Simulation summary

With r²SCAN, we obtain for CaBiZnVO6 in P21 a ρ of 6.59 g cm⁻³, an E_hull (compound itself excluded from the hull) of 122 meV per atom and an energy of cohesion of 4.98 eV/atom.

With r²SCAN, we obtain for the (51-1) facet of η2-CuAl a vacuum work function of 4.67 eV.

Calculations on Mn5Rh4Au4Sn in Cmmm, No. 65 with r²SCAN yield a rigidity modulus of 58 GPa and a Young's modulus of 156 GPa.

With HSEsol, we obtain for NbRuBi in F-43m, No. 216 a ΔHf of -0.28 eV/atom.

Calculations on RbPb26Se26F in I4mm, No. 107 with HSEsol yield a magnetic moment of 0.00 μ_B/atom.

With r²SCAN, we obtain for the (10-14) facet of ScTi2Tc4 in R-3m, No. 166 an E_surf of 2.68 J/m^2.

With r²SCAN, we obtain for the (210) facet of Ti5Ru8Ge3 in Pm-3m, No. 221 (remark: may be polar) an E_surf of 2.75 J/m^2.

Calculations on RbScHf3N5 in R3m, No. 160 with r²SCAN yield a volume per atom of 13.2 Å^3/atom.

Calculations on a neutral missing lead atom in B1 PbSe (Pb-rich limit) with r²SCAN+rVV10 yield an E_form of 1.99 eV.

With r²SCAN, we obtain for NaBeAsO4 in I-4, No. 82 an optical dielectric constant of 2.62, a wavenumber of the lowest optical phonon at the Γ point of 132 cm⁻¹ and a maximum zone-center phonon frequency with LO-TO splitting of 981 cm⁻¹.

With optB86b-vdW, we obtain for 1T-NbTe2 in P-3m1, No. 164 a volume per atom of 26.4 Å^3/atom. As measured, NbTe2 (C2/m) has a volume of 26.20 Å³/atom (diffraction).

With r²SCAN, we obtain for Rb2Ti2O5 in Pbam a ρ of 4.32 g cm⁻³, an E_hull (compound itself excluded from the hull) of 107 meV per atom and an energy of cohesion of 5.58 eV/atom.

Calculations on Cs2TcO3F3 in P3m1 with r²SCAN+rVV10 yield a hole self-trapping energy of 0.98 eV and a hole polaron level depth (ε_pol − E_VBM) of 2.73 eV.

Calculations on Zr3Ga2Ge3Te in Pmmn, No. 59 with r²SCAN yield a ρ of 7.20 g cm⁻³, an E_hull (compound itself excluded from the hull) of 29 meV per atom, an energy of cohesion of 4.77 eV/atom and a total DOS at the Fermi energy of 0.29 per eV per atom.

With r²SCAN, we obtain for MnFe3As8 in P2/m, No. 10 a rigidity modulus of 94 GPa and a Young's modulus of 218 GPa.

With r²SCAN, we obtain for ScVRu2 in P4/mmm, No. 123 a volume per atom of 14.8 Å^3/atom.